{"compound": "hexagonal LiO", "space_group": "P63/mmc", "system": "-1.5% biaxial strain in the (10-10) plane", "method": "GW (G₀W₀@HSE06)", "calculated direct gap Eg,dir [eV]": 6.855, "experiment": "unstrained LiO (P63/mmc): optical gap 3.0 eV (powder, 295 K, UV/Vis diffuse reflectance)"}
{"compound": "VTi3O8", "space_group": "#71", "method": "PBEsol+DMFT", "max. long-lived d moment (PM state) [Bohr magnetons]": 0.969, "maximum instantaneous local moment of a d shell [Bohr magnetons]": 1.539}
{"compound": "Au2K3Br5", "space_group": "#139", "method": "rSCAN", "electron effective mass m* [m_0]": 0.32}
{"compound": "Li2USe3", "space_group": "C2/m", "method": "GGA-PBEsol", "incompressibility [GPa]": 38}